Computed values

Task: estimate the r²SCAN+U result for Rb4Ni3F10 in I4/mmm.
Answer: theoretical band-gap energy 4.99 eV

Task: estimate the Meep, on r²SCAN+U result for Cu3ZnV4O14 in P1 (gap: own, wavelength: 193, period: 100, width: 30, height: 150).
Answer: 193 nm extinction ratio as a wire-grid polarizer 23.7 dB and transmittance of the wire-grid polariser at a wavelength of 193 nm 28 %

Task: estimate the r2SCAN meta-GGA result for InNbO4 in P2/c.
Answer: lattice thermal conductivity κ$_{a}$ at 300 K from r2SCAN BTE calculations 10.19 W/m-K, r2SCAN lattice thermal conductivity κ$_{L}$ in the b direction at 300 K from the phonon Boltzmann equation 6.86 W/m-K, κ$_{L}$,c(300 K) from DFT (r2SCAN) + phonon BTE 12.27 W/m-K, mean free path above which phonons carry half of the heat at 300 K (Boltzmann transport, r²SCAN) 38.0 nm, isotropic average of the lattice thermal conductivity tensor at 300 K without isotopic disorder (phonon Boltzmann equation, r2SCAN meta-GGA) 9.78 W/m-K and 4ph scattering rate Γ$_{4ph}$ normalised by the total rate for heat-carrying modes at 300 K (BTE with r2SCAN force constants) 4.0 %

Q: What does r2SCAN meta-GGA give for Mg$_{2}$Hg$_{2}$OF$_{6}$ in Fd$\bar{3}$m?
A: The net magnetization is 0.00 μ_B/atom.

Q: What does r2SCAN meta-GGA give for Hf$_{3}$B$_{4}$ in Immm?
A: The G is 203 GPa and the E-modulus is 468 GPa.

Task: estimate the r2SCAN meta-GGA result for ScZrOs$_{2}$ in Fm$\bar{3}$m.
Answer: G 99 GPa and E-modulus 254 GPa

Q: What does r²SCAN with the coupling to phonons give for In$_{3}$SnO$_{6}$ in R$\bar{3}$?
A: The electronic heat capacity coefficient γ$_{el}$ (r2SCAN functional) is 2.56 mJ/(mol K²).

Task: estimate the r2SCAN meta-GGA result for the (201) surface plane of W$_{2}$AlB$_{2}$ in P4/mbm.
Answer: γ$_{surf}$ 2.68 J/m^2

Task: estimate the r²SCAN+rVV10 result for GeS$_{2}$ in P4$_{2}$/nmc.
Answer: atomic volume 22.2 Å³ per atom
Measurements on GeS2 (I-42d) find a volume of 22.88 Å³/atom (diffraction).

Q: What does r²SCAN+rVV10 give for the (001) surface plane of Cu$_{2}$CdGeTe$_{3}$Se in Cm?
A: The γ$_{surf}$ is 0.45 J/m^2.

Q: What does the study of adsorption in the RPA (on RPBE's orbitals and r²SCAN's structures) give for the (011) surface plane of Sc$_{2}$SeS$_{2}$ in Immm (sites: 1)?
A: The RPA adsorption energy of H$_{2}$O is -0.91 eV.

Task: estimate the DD-r²SCANH with spin-orbit coupling result for InAsO$_{3}$ in R3m.
Answer: smallest vertical gap relative to the band gap E$_{g}$, both from DD-r2SCANH 0.84 eV

Q: What does DFT (PBEsol) give for the (310) surface of TlPaO3 in Pm-3m?
A: The γ$_{surf}$ is 0.89 J/m^2.

Q: What does r²SCAN's bands fitted to HSE06's (with spin-orbit coupling) give for sulvanite-type Cu3TaSe4 in P-43m?
A: The HSE06+SOC band gap of the bands used is 2.38 eV.

Task: estimate the r2SCAN meta-GGA result for CuAl$_{2}$S$_{4}$ in Fd$\bar{3}$m.
Answer: bulk modulus 94 GPa

Q: What does r²SCAN+rVV10 give for Ca$_{2}$AsCl in R$\bar{3}$m?
A: The net magnetization is 0.00 μ_B/atom.

Q: What does HSE06 hybrid DFT give for Zn$_{3}$Ta$_{2}$O$_{8}$ in C2/c?
A: The theoretical band-gap energy is 5.40 eV.
In experiments on it, the band gap is 4.5 eV (powder, UV-Vis diffuse reflectance).

Task: estimate the r²SCAN, from the optical spectrum result for Sc$_{6}$Ni$_{2}$Si in P$\bar{6}$2m.
Answer: ω$_{p}$,intra 2.09 eV

Q: What does r2SCAN meta-GGA give for CrO2 in Pnma?
A: The density is 4.50 g/cm3, the energy relative to the most stable decomposition products is 71 meV/atom and the E$_{coh}$ is 5.17 eV atom⁻¹.
Experimentally, CrO2 (P42/mnm) has a cohesive energy of 5.16 eV per atom. Experimentally, CrO2 (rutile, P42/mnm) has a density of 4.89 g/cm³ (X-ray density).

Q: What does r²SCAN+rVV10 give for CdBiAs in R3m?
A: The density is 8.42 g/cm3, the energy relative to the most stable decomposition products is 195 meV/atom, the E$_{coh}$ is 2.22 eV atom⁻¹ and the total density of states (TDOS) at E$_{F}$ is 0.411 per eV per atom.

Q: What does HSE06+D3 give for Ga$_{2}$Te$_{5}$ in C2/m?
A: The theoretical band-gap energy is 0.85 eV.
Experimentally, Ga2Te5 (I4/m) has a smallest direct gap of 1.36 eV (film, optical absorption corrected for scattering).

Q: What does HSE06 hybrid DFT give for SrAg$_{2}$SnSe$_{4}$ in I222?
A: The HSE06 maximum zone-center phonon frequency without the non-analytical term correction is 241 1/cm, the absolute Raman efficiency of the dominant line above 50 cm⁻¹ at the HSE06 level is 5086.7 10⁻⁹ per cm and steradian, the total Raman scattering efficiency above 50 cm⁻¹ (HSE06, LO modes excluded) is 10234.8 10⁻⁹ per cm and steradian, the fraction of the total integrated Raman intensity in the strongest peak (HSE06) is 50 % and the position of the strongest Raman peak (HSE06) is 195 1/cm.

Q: What does r2SCAN meta-GGA give for the (0001) surface plane of CdTi$_{3}$N$_{2}$ in P6$_{3}$/mmc?
A: The γ$_{surf}$ is 1.64 J/m^2.

Task: estimate the r²SCAN+U result for K$_{10}$Co$_{4}$O$_{9}$ in P1.
Answer: maximum local moment m$_{max}$ 2.33 Bohr magnetons, saturation magnetization 0.00 T and E(lowest non-FM order) − E(FM) -40 meV per magnetic atom

Q: What does Boltzmann transport at a constant relaxation time (r²SCAN's bands fitted to HSE06's, with spin-orbit coupling) give for Ba$_{3}$Hf$_{2}$O$_{7}$ in I4/mmm (temperature: 900, bands: hse06, doping: 19)?
A: The thermopower at n = 10¹⁹ cm⁻³ and T = 900 K within the constant scattering time approximation is -499 μV/K, the electron inertial (conductivity) effective mass at 900 K for n = 10¹⁹ cm⁻³ is 0.95 m0, the N$_{v}$*K* (n-type, 10¹⁹ cm⁻³, 900 K) is 2.2, the maximum n-type power factor at 900 K (τ = 10 fs) is 48.2 μW/(cm K²), the maximum n-type power factor along the best axis at 900 K (τ = 10 fs) is 65.9 μW/(cm K²) and the n-type power factor anisotropy at 900 K (best-axis peak over worst-axis value at the same doping) is 5.1.

Q: What does HSE06 hybrid DFT give for Ba$_{3}$GeO$_{4}$ in Pmn2$_{1}$?
A: The theoretical smallest direct band-gap energy E$_{g}$,dir is 3.59 eV.

Q: What does r2SCAN meta-GGA give for the (100) surface of SrNdCrO4 in I4mm?
A: The γ$_{surf}$ is 1.36 J/m^2.

Task: estimate the Boltzmann equation in r²SCAN+U result for Cu11Mn13O32 in C2/m.
Answer: coherence fraction κ$_{C}$/κ$_{L}$ at 300 K (r2SCAN+U, BTE) 15.00 % and mean relative phonon linewidth at 300 K (BTE, r2SCAN+U) 2.09 %

Task: estimate the r²SCAN with the gap of HSE06, with independent particles result for InAsS3 in Cmc21.
Answer: largest principal static electronic refractive index n(0) 3.37 and single-oscillator energy E$_{0}$ 4.0 eV

Q: What does r2SCAN meta-GGA give for the (01$\bar{1}$5) surface plane of Y$_{2}$Zr$_{2}$N$_{3}$ in R$\bar{3}$m?
A: The γ$_{surf}$ is 1.23 J/m^2.

Task: estimate the r2SCAN meta-GGA result for Hf$_{2}$TcAl in Fm$\bar{3}$m.
Answer: ω$_{log}$ (r2SCAN) 15.4 meV and r2SCAN-calculated λ × mean-squared phonon energy 94 meV²

Task: estimate the r2SCAN meta-GGA result for Li4BaP2 in R-3m.
Answer: lattice thermal conductivity κ$_{a}$ at 300 K from r2SCAN BTE calculations 3.39 W/m-K, r2SCAN lattice thermal conductivity κ$_{L}$ in the b direction at 300 K from the phonon Boltzmann equation 3.39 W/m-K, κ$_{L}$,c(300 K) from DFT (r2SCAN) + phonon BTE 2.62 W/m-K, mean free path above which phonons carry half of the heat at 300 K (Boltzmann transport, r²SCAN) 26.6 nm, isotropic average of the lattice thermal conductivity tensor at 300 K without isotopic disorder (phonon Boltzmann equation, r2SCAN meta-GGA) 3.18 W/m-K and 4ph scattering rate Γ$_{4ph}$ normalised by the total rate for heat-carrying modes at 300 K (BTE with r2SCAN force constants) 6.9 %